Formula; Space group; Theory; Remark; Formation energy [eV/atom]; measured
LuTaO4; C2/m; PBEsol; -; -3.23; -
tetragonal Y2PdN2; I4/mmm; MACE-MPA-0 (machine-learned potential); -; -1.32; -
tetragonal NbPd; P4/nmm; PBEsol; -; -0.29; -
RbInO2; R3m; r2SCAN; -; -1.74; -
rhombohedral Pt2Al3; R-3m; PBEsol; -; -0.65; Pt2Al3 (P-3m1): formation enthalpy = -475 kJ/mol (quoted from the de Boer and Pretorius compilations)
rhombohedral Ca2AuP; R3m; MS2; doubtful: it includes the strain energy of another functional's geometry; -0.82; -
tetragonal Pb2VO4; I4/mmm; TM; -; -1.74; -
Ti2Ag2NiCuZn2; P-4m2; PET-OMat-S (machine-learned potential); -; -0.09; -
orthorhombic BeZn3SeTe3; Pmm2; PBEsol; -; -0.43; -
rhombohedral La2PtAu; R3m; r2SCAN; -; -1.03; -
Mg3Sc4Rh; P4/mmm; SOGGA11; -; -0.28; -
VPd; P4/mmm; HSE06; -; -0.23; -
orthorhombic TiCu2; Cmcm; MACE-MPA-0 (machine-learned potential); -; -0.11; -
AgSi; P21/m; LDA; doubtful: it includes the strain energy of another functional's geometry; 0.27; -
NbW; Cmmm; RPA@r2SCAN; -; -0.03; -
rhombohedral Mg4AuAg2; R-3m; SevenNet-0 (machine-learned potential); -; -0.28; -
CdMg4S4Se; I-4m2; HSE06; doubtful: it includes the strain energy of another functional's geometry; -1.38; -
hexagonal Ca3Al4Sn2; P-62m; r2SCAN+rVV10; -; -0.44; -
rhombohedral SbAsN6; R3; BLYP+D3(BJ)+SOC; -; 1.16; -
RbZnInBr6; P312; vdW-DF3-opt2; -; -1.27; -
orthorhombic ordered ZnSe0.4S0.4Te0.2; Imm2; PET-OMAD-S+D3(BJ) (machine-learned potential); -; -0.63; -
orthorhombic Rb3AuCl2; Immm; TPSS; doubtful: it includes the strain energy of another functional's geometry; -1.35; -
Cs2SnP2; Ibam; HSE06; -; -0.44; -
tetragonal LaHgPO; P4/nmm; r2SCAN+rVV10; doubtful: it includes the strain energy of another functional's geometry; -1.84; -